Crystal & Space group & Case & Theory & Remark & Result & experiment \\
\hline
rhombohedral SbN$_9$ & No. 148 & - & HSE06+D3(BJ) & - & V/N 14.5 Å^3/atom & - \\
monoclinic PtAu$_5$ intermetallic & No. 12 & - & PET-MAD-S 1.6 (machine-learned potential) & - & V/N 17.3 Å^3/atom & - \\
tetragonal ordered FeSi$_{0.5}$Ge$_{0.5}$ & No. 123 & - & WC & - & density of states within about 0.4 eV of the Fermi energy 0.577 states/eV per atom & - \\
cubic KNaCdSn intermetallic & No. 216 & - & r²SCAN & - & D$_{calc}$ 4.506 g cm⁻³; average nearest-neighbour interatomic distance 3.274 Å; lattice parameter a 7.561 Å; Cd-site bond length averaged over the 8 nearest neighbours 3.274 Å & - \\
rhombohedral magnesium scandium selenide (MgSc$_2$Se$_4$) & No. 166 & - & r2SCAN+D3(BJ) & - & D$_{calc}$ 3.746 g cm⁻³; average nearest-neighbour interatomic distance 2.539 Å; lattice parameter a 4.128 Å; unit cell dimension c 38.75 Å; Sc-site bond length averaged over the 4 nearest neighbours 2.558 Å & - \\
tetragonal lead cadmium selenide (PbCdSe$_2$) & No. 115 & - & PET-OMat-S (machine-learned potential) & without LO-TO splitting & highest Γ-point phonon frequency 165 cm^-1 & - \\
rhombohedral titanium oxide (Ti$_3$O) & No. 167 & - & HSE & - & V/N 13.4 Å^3/atom & Ti3O (P-31c): volume = 13.72 Å³/atom (diffraction) \\
cubic ScZrRuRh intermetallic & No. 216 & - & MACE-MPA-0 (machine-learned potential) & - & Voigt–Reuss–Hill shear modulus 65.15 GPa; aggregate Young's modulus Y (VRH) 171.8 GPa; elastic modulus C$_{11}$ 261.2 GPa; elastic modulus C$_{12}$ 105.5 GPa; elastic modulus C$_{44}$ 57.83 GPa; Hill-averaged Poisson ratio 0.318 & - \\
OsGaCl6 & R-3m & - & GGA-PBEsol & not the ground state & net magnetic moment μ 0.00 μB/atom & - \\
cubic CuAl intermetallic & No. 221 & - & PET-OMat-S (machine-learned potential) & - & V/N 13.2 Å^3/atom & CuAl (C2/m): volume = 14.03 Å³/atom (diffraction) \\
tetragonal Pd$_7$Zn intermetallic & No. 139 & - & GFN1-xTB (tight binding) & - & V/N 15.6 Å^3/atom & - \\
orthorhombic ordered Ba$_{0.5}$Sr$_{0.5}$Ni$_2$ & No. 71 & - & PET-OMat-S (machine-learned potential) & - & incompressibility 57 GPa & - \\
tetragonal Ti$_2$Rh$_2$AsP & No. 115 & - & HLE16 & doubtful & conduction-band effective mass 0.63 mₑ & - \\
orthorhombic PtZn$_2$Al intermetallic & No. 59 & - & PET-OMAD-S (machine-learned potential) & - & wavenumber of the lowest-lying optical phonon at the Brillouin zone centre (negative if imaginary) 77.09 cm^-1 & - \\
trigonal cadmium mercury zinc sulfide (Cd$_3$Hg$_2$Zn$_3$S$_8$) & No. 156 & at 1.5 GPa & GGA-PBEsol & - & calculated bandgap energy 0.59 eV & - \\
In3Al2P5 & I-4m2 & - & GGA-PBEsol & doubtful & low-frequency dielectric constant 12.6 & - \\
zinc orthosilicate-III & - & - & HSE & - & calculated bandgap energy 4.66 eV & Zn2SiO4 (willemite, R-3): band gap = 5.4 eV \\
trigonal barium gadolinium oxide (BaGd$_2$O$_3$) & No. 164 & - & GGA-PBEsol & not the ground state & V/N 15.9 Å^3/atom & - \\
tetragonal lutetium orthotantalate (LuTaO$_4$) & No. 119 & - & MACE-MPA-0 (machine-learned potential) & doubtful: the cell is unstable against strain in DFT & Voigt–Reuss–Hill shear modulus 48.63 GPa; aggregate Young's modulus Y (VRH) 133.2 GPa; elastic modulus C$_{11}$ 327.1 GPa; elastic modulus C$_{12}$ 96.85 GPa; elastic modulus C$_{13}$ 124.4 GPa; elastic modulus C$_{33}$ 207.2 GPa & - \\
rhombohedral sodium cobalt oxide (Na$_2$CoO$_2$) & No. 166 & - & r²SCAN & - & ΔE$_f$ -1.14 eV/atom & - \\
ilmenite-type ZnGeO3 & R-3 & -2.4% biaxial strain in the (0001) plane & rigid-ion Morse (force field) & - & energy difference ΔE with respect to the unstrained lattice 17.92 meV per atom; average in-plane stress (σ$_{xx}$ + σ$_{yy}$)/2 (tensile > 0) -12.72 GPa & - \\
orthorhombic sodium lithium selenide (NaLi$_2$Se$_9$) & No. 44 & - & GGA-PBEsol & - & wavenumber of the lowest-lying optical phonon at the Brillouin zone centre (negative if imaginary) 34.05 cm^-1 & - \\
CrB-type niobium monoboride & No. 63 & +1.5% shear strain between [001] and [010] & SCAN+rVV10 & - & density of states within about 0.2 eV of the Fermi energy 0.223 states/eV per atom; Fermi velocity averaged over the Fermi surface 6.228 10⁵ m/s; energy difference ΔE with respect to the unstrained lattice 1.561 meV per atom; shearing stress (τ) 2.916 GPa & - \\
Ba3SnN & Pm-3m & - & r²SCAN & - & calculated bandgap energy 0.00 eV & - \\